According to PBEsol, trigonal BaSr2ZrTi2O9 (P-3m1, #164) has a relative permittivity εr (electronic contribution, averaged over directions) of 5.768, an orientationally averaged refractive index in the long-wavelength limit of 2.402 and a birefringence n∥ − n⊥ relative to the optic axis of -0.005.
According to PBEsol, a neutral Ni-on-Si antisite in HfCoNiSi2 (I-4m2) (25-atom cell) has an average nearest-neighbor outward relaxation at the defect site of -0.013 Å and a largest host-atom relaxation distance of 0.043 Å.
According to PBE+D4, monoclinic CsRbGa2S4(100) surface (C2, #5) (10.6 Å film) has an ionization potential of 4.86 eV.
At the r2SCAN level, a neutral oxygen-site vacancy (V(O)) in cubic dicopper oxide (Cu2O) (Pn-3m, #224) (24-atom cell) shows an average nearest-neighbor outward relaxation at the defect site of -0.330 Å and a largest host-atom relaxation distance of 0.330 Å.
At the LDA level, monoclinic Ni3Sn4(001) surface (C2/m, #12) (14.9 Å film) shows an E_surf of 1.17 J/m^2.
At the PBEsol level, trigonal CoNiCu (P3m1, #156) shows a magnetic moment per atom of 0.71 μB/atom.
At the PBE level, S substituting for Te (5-fold site) in a sheet of LaTe3 (1 in 24) shows a unit-cell parameter a of 4.413 Å, an out-of-plane distance between the outermost atoms of 9.550 Å, a mean dopant–neighbour distance over the 5 closest atoms of 3.151 Å and a ΔA_atom/A_atom of -0.764 %.
At the r²SCAN+rVV10 level, tetragonal Pb4SnSe5(100) surface (I4/mmm, #139) (6.4 Å film) shows a work function Φ of 4.01 eV.
At the LDA level, BiSbBr6 (R3) shows a CBM effective mass of 0.62 m0.
According to PBEsol, a neutral germanium-site vacancy (V(Ge)) (site 2 of 2) in monoclinic GeSi2N4 (Pm, #6) (28-atom cell) has a total magnetization of the cell of 3.999 μ_B.
At the rSCAN level, orthorhombic NaLiS3 (Cmc2_1, #36) shows a calculated electronic band gap of 1.27 eV.
According to LDA, a cadmium-for-indium substitution (Cd(In)) (site 1 of 2) in defect chalcopyrite zinc indium selenide (1 in 10) has a substitutional energy of 1.04 eV.
According to PBEsol, rhombohedral NiSnSb2(11-20) surface (R3m, #160) (6.3 Å film) has a density of states within about 0.2 eV of the Fermi energy of 0.703 states/eV per atom.
According to HSE06@PBE, orthorhombic AgLiS(100) surface (Cmcm, #63) (6.8 Å film) has a calculated minimum direct energy gap of 3.183 eV.
According to PBEsol, a (110) film of LiCl (about 7 Å thick) has an EA of 1.61 eV.
According to PBEsol, tetragonal lithium iron arsenide (LiFeAs) (P4/nmm, #129) has a unit-cell parameter a of 3.733 Å and a cell parameter along the c axis of 6.060 Å. Experimentally, it has a = 3.791, c = 6.364 Å (X-ray powder diffraction).
According to HSE06, a 2D sheet of rhombohedral BiSbTe3 (R3m, #160) (3 layers) (remark: doubtful) has an ionization potential of 5.00 eV.
At the rev-vdW-DF2 level, a 2D sheet of monoclinic Ni2P2As3F3 (Cm, #8) (2 layers) shows an average nearest-neighbour interatomic distance of 1.997 Å, an out-of-plane distance between the outermost atoms of 10.39 Å and a mean spacing of neighbouring layers of 6.675 Å.
At the PBE level, rhombohedral aluminium carbide(10-11) surface (11.5 Å film) shows an average nearest-neighbour interatomic distance of 1.963 Å, a film thickness t from the outermost nuclear positions of 9.937 Å and a smallest interatomic separation of 1.892 Å.
At the PBE level, the (010) surface of Al5InN6 (C2/m) (8.9 Å film) (remark: doubtful: it includes the strain energy of another functional's geometry) shows an E_surf of 3.13 J/m^2.
At the r2SCAN level, CoTa2O6 (P42/mnm) shows a unit-cell parameter a of 4.749 Å, a cell parameter along the c axis of 9.136 Å, a ρ of 8.330 g cm⁻³, an average nearest-neighbour interatomic distance of 1.993 Å and a smallest interatomic separation of 1.974 Å. When it is measured, a = 4.737, c = 9.176 Å (trirutile, 300 K, powder XRD Rietveld refinement).
At the HSE06 level, a (10-10)-oriented surface of quartz (silicon dioxide) (P3_121, #152) (10.0 Å film) shows an EA of 3.44 eV. Measurements on SiO2 (phase not stated) find an electron affinity of 0.9 eV.
According to MACE-MPA-0 (machine-learned potential), monoclinic ordered Ge0.5Sn2.5N4 (Pm, #6) has a highest zone-center phonon frequency of the computed cell of 735.9 cm⁻¹.
At the PBEsol level, orthorhombic TiTaCoAl3(010) surface (Amm2, #38) (7.5 Å film) shows a density of states within about 0.2 eV of the Fermi energy of 0.770 states/eV per atom and a largest local spin magnetic moment μ_spin of 0.000 μ_B.
According to HSE06@PBE, trigonal Ga3P2As(11-20) surface (P3m1, #156) (7.8 Å film) has an ionization potential of 5.63 eV.
According to rSCAN, a neutral P vacancy (site 6 of 6) in GaAlP2 (P3m1) (36-atom cell) (remark: doubtful) has a total magnetization of the cell of 0.500 μ_B and a largest local spin magnetic moment μ_spin of 0.054 μ_B.
At the PBEsol level, a zinc-for-gallium substitution (Zn(Ga)) in orthorhombic ordered Ga0.125Al0.875 (Cmmm, #65) (1 in 4) shows a substitutional energy of 0.06 eV.
At the PET-MAD-S 1.6 (machine-learned potential) level, a neutral interstitial hydrogen atom (H(i)) in orthorhombic TiTaSi4 (Amm2, #38) (30-atom cell, from the pure elements) shows a formation energy of 1.36 eV.
According to PBE, a neutral sulfur-site vacancy (V(S)) (site 1 of 3) in a sheet of Sn2PtS3Se3 (27-atom cell) (remark: doubtful) has an ionization potential of 5.39 eV.
At the rev-vdW-DF2 level, Hf2CO (R-3m) shows a density of states within about 0.4 eV of the Fermi energy of 0.277 states/eV per atom.
According to SevenNet-l3i5 (machine-learned potential), a hafnium-for-niobium substitution (Hf(Nb)) in trigonal NbW2CN2 (P3m1, #156) (1 in 4) has a substitutional energy of -0.82 eV.
At the PW91 level, tetragonal BaCuCoAs2 (I-4m2, #119) (remark: doubtful: it includes the strain energy of another functional's geometry) shows a formation enthalpy of -0.51 eV/atom.